Computed values

Formula  Space group  System  experiment  Functional  Remark  Result
TiMnPdCd  Pmmm  -0.75% biaxial strain in the (010) plane  -  PET-OMat-S (machine-learned potential)  doubtful: it relaxed to a cell whose proportions differ from the given one's by over 8%  strain energy 0.910 meV atom⁻¹; half-trace of the in-plane stress tensor (compression negative) -1.271 GPa
Sn5Si10C  P3m1, no. 156  -  -  DFT-HSE06  -  theoretical band gap Eg 0.00 eV
CoNi4  R-3m, no. 166  ε_[0001] = +1.2%, uniaxial  -  PBEsol+DMFT  -  max. long-lived d moment (PM state) 0.946 Bohr magnetons; largest equal-time local magnetic moment of any d shell 1.655 Bohr magnetons; quasiparticle mass enhancement 2.259
Ag2AlGaSe4  I-4, no. 82  -1.6% biaxial strain parallel to (001)  -  DFT-PBEsol  -  cell volume per atom 24.0 Å^3/atom
Mo5Cr3  Cmmm, no. 65  -  -  TASK  -  theoretical band gap Eg 0.00 eV
SrMg2Te3  P-3m1  -  -  WC  -  cell volume per atom 29.1 Å^3/atom
PdSeBr  C2/m, no. 12  -  -  vdW-DF-cx  -  electron band mass 0.48 m₀
YRh2B2C  I4/mmm, no. 139  at 5 GPa  -  DFT-HSE06  -  electronic density of states near the Fermi level (within about 0.2 eV) 0.214 states/eV per atom
Mn2Mo2Cr3Ru  Pmmm, no. 47  -  -  DFT (LDA)  -  electronic density of states near the Fermi level (within about 0.2 eV) 1.074 states/eV per atom; spin polarization near the Fermi level 27.28 %; maximum local spin moment 2.514 Bohr magnetons
Ba2SnBi5  I4mm, no. 107  -  -  DFT-r2SCAN  -  formation energy per atom -0.52 eV per atom
TiPt7  I4/mmm, no. 139  -  -  BEEF-vdW  -  cell volume per atom 15.8 Å^3/atom
NbMo  R-3m  -  -  TPSS  doubtful: it includes the strain energy of another functional's geometry  relative total energy (Imm2 phase taken as zero) 382.1 meV atom⁻¹
Sc3S4  I-43d  -  -  TM  doubtful: it includes the strain energy of another functional's geometry  formation energy per atom -1.92 eV per atom
Bi2S2Te  R3m, no. 160  -  -  optPBE-vdW  -  electron band mass 0.21 m₀
PbTa2O6  P-31m  -  -  DFT-PBEsol  -  formation energy per atom -2.58 eV per atom
Ga2B5N6P  R3m, no. 160  (0001) plane strained biaxially by +2%, remaining dimensions unchanged  -  DFT-r2SCAN  -  mean nearest-neighbour distance 1.648 Å; shortest B–neighbor distance in the first coordination shell 1.508 Å; maximum first-shell bond length around boron 1.760 Å
KMg4PAs2  P4/mmm, no. 123  at 2 GPa  -  DFT-PBEsol  -  cell volume per atom 22.7 Å^3/atom
VC  P-6m2, no. 187  -  VC (Fm-3m): volume = 9.14 Å³/atom (diffraction)  MACE-MPA-0 (machine-learned potential)  -  cell volume per atom 9.4 Å^3/atom
Pt5AuP  P4/mmm, no. 123  -  -  SCAN  doubtful: it includes the strain energy of another functional's geometry  formation energy per atom -0.20 eV per atom
Fe3Co  Immm  +3% biaxial strain in the (010) plane  -  MACE-MPA-0 (machine-learned potential)  -  strain energy 24.70 meV atom⁻¹; half-trace of the in-plane stress tensor (compression negative) 10.46 GPa
HfNb2WC3  R3m  at 6 GPa  -  DFT-PBEsol  -  electronic density of states near the Fermi level (within about 0.2 eV) 0.407 states/eV per atom
Pb3Ge3Si2  R3m, no. 160  -  -  PET-OMat-S (machine-learned potential)  -  cell volume per atom 28.2 Å^3/atom
Rb2SnPbAsBi  P3m1, no. 156  P3m1 configuration, 0% heteroatomic pairs  -  DFT-HSE06  -  cell volume per atom 38.5 Å^3/atom
W  Fd-3m, no. 227  (001) plane strained biaxially by +2.25%, remaining dimensions unchanged  -  GFN1-xTB (tight binding)  -  strain energy 29.70 meV atom⁻¹; half-trace of the in-plane stress tensor (compression negative) 10.38 GPa